{"compound": "diamond cubic tin", "method": "DFT (PBE)", "density of states within about 0.4 eV of the Fermi level [states/eV per atom]": 0.104}
{"compound": "2H-gallium(III) phosphide", "method": "DFT (PBEsol)", "volume [Å³ per atom]": 20, "experiment": "GaP (F-43m): volume 20.24 Å³/atom (diffraction)"}
{"compound": "NiFe(110) slab", "space_group": "P4/mmm", "system": "3.4 Å film", "method": "DFT (PBEsol)", "surface energy [J/m²]": 2.6}
{"compound": "MgAgAs-type ScAuSn(110) slab", "system": "9.2 Å film", "method": "DFT (PBE)", "surface energy [J/m²]": 1.2}
{"compound": "InGaAlAs₃(11-20) slab", "space_group": "P3m1", "system": "6.2 Å film", "method": "DFT (PBE)", "electron affinity [eV]": 4.6}
{"compound": "zirconium (Zr)", "space_group": "Fm-3m", "method": "DFT (PBEsol)", "lattice constant a [Å]": 4.466, "density [g/cm³]": 6.805, "mean distance to the nearest neighbour [Å]": 3.158, "mean distance from Zr to its 12 nearest neighbours [Å]": 3.158, "experiment": "Zr (α, hcp, P63/mmc): density 6.52 g/cm³ (293 K)"}
{"compound": "NbS", "space_group": "P-6m2", "system": "(11-20) surface, 4.9 Å film", "method": "r2SCAN meta-GGA", "density of states within about 0.2 eV of the Fermi level [states/eV per atom]": 0.178}
{"compound": "NiClI", "space_group": "R3m", "system": "2D slab, 2 layers", "method": "HSE03", "largest spin moment on one atom [μB]": 1.545}
{"compound": "ZrSn3S4Se4", "space_group": "P3m1", "system": "Sb substituting for S (site 1 of 4), 1 in 12", "method": "PBE+D3(BJ)", "remark": "doubtful: the moment doesn't fit the electron count, so bands are partly filled on this k-mesh", "net spin moment of the cell [μB]": 0.750, "largest spin moment on one atom [μB]": 0.098}
{"compound": "WMo₃Se₄Te₄", "space_group": "P-6m2", "method": "rev-vdW-DF2", "bulk modulus [GPa]": 45}
{"compound": "W2GeSi3", "space_group": "Cmmm", "system": "V substituting for W (next to 10 Si), 1 in 8", "method": "r2SCAN meta-GGA", "substitution energy [eV]": -0.4}
{"compound": "CoPt₃Pd₈Ni₄", "space_group": "R3m", "method": "MACE-MPA-0 (machine-learned potential)", "volume [Å³ per atom]": 14}
{"compound": "TaWMo(010) slab", "space_group": "Fmm2", "system": "6.8 Å film", "method": "DFT (PBE)", "work function [eV]": 4.8}
{"compound": "Al₄SbPAs₂", "space_group": "Pm", "method": "DFT (PBE)", "density [g/cm³]": 3.499, "mean distance to the nearest neighbour [Å]": 2.462, "lattice constant a [Å]": 6.722, "lattice constant b [Å]": 4.089, "lattice constant c [Å]": 7.088, "β of the conventional cell [°]": 90.00}
{"compound": "aluminum trifluoride (AlF₃)", "space_group": "Cmcm", "system": "neutral F vacancy (VF) (site 2 of 4), 24-atom cell", "method": "DFT (PBE)", "mean outward shift of the defect site's first shell of neighbours [Å]": -0.029, "largest shift of a host atom [Å]": 0.106}
{"compound": "Ta3WN4", "space_group": "P-6m2", "system": "neutral Ta-on-W antisite, 32-atom cell", "method": "DFT (PBEsol)", "density of states within about 0.4 eV of the Fermi level [states/eV per atom]": 0.217}